Calculated properties

Calculations on Os2MnGa (Fm-3m) with DFT-r2SCAN yield a bulk modulus of 271 GPa.

Calculations on FePd2Be3 (P4/mmm) with DFT-r2SCAN yield a density of 7.68 g/cm³, a cohesive energy of 4.42 eV/atom and a states at Fermi level of 0.316 per eV per atom.

With DFT-r2SCAN, we obtain for Ag$_{4}$SiO$_{4}$ (P4$_{2}$/n) an electronic permittivity by r2SCAN of 5.32.

With DFT-PBE, we obtain for Cs2Cd3Se4 (Ibam) a density of 4.95 g/cm³ and a cohesive energy of 2.46 eV/atom.

With r2SCAN+U, we obtain for FeCrVO7 (Cc) a volume of 18.0 Å³/atom.

Experiment gives RbPrTe4 (P4/nbm) a volume of 36.39 Å³/atom (diffraction). Calculations on RbPrTe$_{4}$ (P4/nbm) with DFT-PBE yield a volume of 38.1 Å³/atom.

Experiment gives HfSeS (CdI2 type, P-3m1) an electronic permittivity of 9.8 (in the basal plane, 298 K, infrared reflectance). Calculations on HfSeS (R-3m) with DFT-r2SCAN yield an electronic permittivity of 7.75, a lowest optical vibration at Γ of 10 cm⁻¹ and a highest vibration at Γ, with the longitudinal shift of 313 cm⁻¹.

Calculations on Fe3O4 (Imma) (element: Fe) with PBEsol+U+V (U and V by linear response) yield a largest moment of an atom by PBEsol+U+V of 3.92 μB.

With DFT-PBE, we obtain for Cs2KGaF6 (Fm-3m) a density of 4.22 g/cm³, an energy above competing phases of -35 meV/atom and a cohesive energy of 4.00 eV/atom.

With r2SCAN+rVV10, we obtain for Cs2NaSbCl6 double perovskite (Fm-3m) a magnetic moment of 0.00 μB/atom.

With DFT-r2SCAN, we obtain for Ra$_{2}$CeO$_{4}$ (I4/mmm) a density of 7.81 g/cm³, an energy above competing phases of -7 meV/atom and a cohesive energy of 5.75 eV/atom.

Calculations on EuTaW$_{4}$B$_{4}$ (P4/m) with DFT-r2SCAN yield a density of 14.83 g/cm³, an energy above competing phases of 438 meV/atom, a cohesive energy of 6.65 eV/atom and a states at Fermi level of 0.32 per eV per atom.